Ru₃WV₂Si₃ (space group Amm2)
functional: PBEsol
V/N: 13.5 A^3/atom

CaIn2GeO6 (space group R-3)
functional: SCAN
remark: doubtful: it includes the strain energy of another functional's geometry
E_form: -2.12 eV atom⁻¹

In₂MgSe₂Te₂ (space group C2)
functional: r²SCAN
E_form: -0.77 eV atom⁻¹

NbZrCN (space group Pmma), +0.5% biaxial strain in the (001) plane
functional: PBEsol
spectral reflectance at 589 nm: 36.93 %
index of refraction at 589 nm: 2.439
extinction coefficient κ (λ = 589 nm): 1.908
index of refraction at 193 nm: 2.160
extinction coefficient κ (λ = 193 nm): 2.321

Ag₃AuZn (space group P1)
functional: N12
remark: doubtful: it includes the strain energy of another functional's geometry
E_form: -0.06 eV atom⁻¹

Cd₃AuSr₄ (space group Pmm2)
functional: HSE12
density of states within about 0.2 eV of the Fermi energy: 0.634 states/eV per atom

Cs2FeBrF6 (space group I4/mmm), spins ferromagnetic
functional: rSCAN
magnetic moment: 0.50 μ_B/atom

Pb₂CaSrTe₄ (space group Imma), Imma order with 62% unlike pairs
functional: HSEsol
remark: doubtful: it includes the strain energy of another functional's geometry
total energy with respect to the P2/m-ordered phase: -7.324 meV atom⁻¹

Zr₅Si₄ (space group R3̄m), +2.25% biaxial strain in the (0001) plane, other dimensions held
functional: PET-OMAD-S (machine-learned potential)
E(ε) − E(0): 14.34 meV atom⁻¹
average in-plane normal stress (+ tensile, − compressive): 5.093 GPa

HgZn4Te5 (space group R3m), +2% uniaxial strain along [0001]
functional: PBE0
calculated energy band gap: 1.79 eV

Hg₂Cd₃S₄Te (space group Imm2)
functional: mTASK
calculated minimum direct band gap: 1.064 eV

PtPdFe₂Te₈ (space group C2/m), +2% biaxial strain in the (001) plane, other dimensions held
functional: PBEsol+DMFT
maximum dynamically screened moment of a d shell in the paramagnetic state: 0.982 μB
largest instantaneous d-shell magnetic moment: 1.851 μB
quasiparticle mass enhancement: 1.791

GaInCu₂Pd₄ (space group I4/mmm)
functional: LAK
V/N: 15.6 A^3/atom

ZrPt7 (space group Fm-3m)
functional: MVS
density of states within about 0.2 eV of the Fermi energy: 0.873 states/eV per atom

ScAuIn5 (space group P4/mmm)
functional: r²SCAN+SOC
calculated energy band gap: 0.00 eV

FeRbO₆I (space group P312)
functional: r²SCAN
remark: doubtful: two programs disagree under PBEsol
V/N: 15.5 A^3/atom

RbLuO₂ (space group R3̄m)
functional: TM
calculated energy band gap: 0.53 eV

GaCu₂Mn (space group Fm3̄m), started as Fm-3m
functional: PBEsol
magnetic moment: 0.89 μ_B/atom

Al₃SiCP₂N (space group Pm), Pm order with 62% unlike pairs
functional: HSE06
cell parameter a: 5.688 Å
cell length b: 3.376 Å
lattice constant c: 6.067 Å
density: 2.808 g/cm^3
average nearest-neighbour interatomic distance: 2.011 Å

V₂Zr₂S₇Se (space group Cm)
functional: MACE-MPA-0 (machine-learned potential)
bulk modulus B: 37 GPa

TaTi₅SiC₃ (space group P3m1)
functional: r²SCAN
cell parameter a: 3.048 Å
lattice constant c: 16.80 Å
density: 5.951 g/cm^3
average nearest-neighbour interatomic distance: 2.223 Å

La₂RbTlO₄ (space group P6̄m2)
functional: HSE06
calculated energy band gap: 3.10 eV

Ni2MnSb (space group Pm-3m), -3.6% biaxial strain in the (001) plane
functional: PBEsol
V/N: 13.6 A^3/atom
experiment: unstrained Ni2MnSb (Fm-3m): volume = 13.50 Å³/atom (diffraction)

SiSTe (space group P2/m)
functional: r²SCAN+rVV10
elastic Debye temperature θD: 206.8 K

Co₂ZrAs₂ (space group P3̄m1)
functional: r²SCAN
remark: doubtful: the average over energy may be far from the value at the Fermi level itself, and can even change the other way
density of states within about 0.2 eV of the Fermi energy: 0.831 states/eV per atom

MnAsSiO (space group Pmma)
functional: HSE06
remark: not the ground state
calculated energy band gap: 0.00 eV

AuLaS₂ (space group Pc)
functional: r²SCAN
cell parameter a: 4.491 Å
lattice constant c: 7.085 Å
density: 5.846 g/cm^3
average nearest-neighbour interatomic distance: 2.572 Å
conventional unit cell angle β: 128.8 deg

Si₅H₁₀N₂Te₂ (space group C2/c), at 6 GPa
functional: rVV10
V/N: 12.1 A^3/atom

NiTiLa (space group Pnma)
functional: r²SCAN+rVV10
V/N: 20.2 A^3/atom

CdCu₂GeSe₂Te₂ (space group C2), -0.8% biaxial strain in the (010) plane
functional: HSE06
calculated energy band gap: 0.83 eV

In₃Ni₂Co (space group P3̄m1)
functional: PBEsol
E_form: -0.05 eV atom⁻¹

Pt₅CrP (space group P4/mmm)
functional: MACE-MPA-0 (machine-learned potential)
lowest optical phonon frequency at Γ (imaginary shown as negative): 60.36 1/cm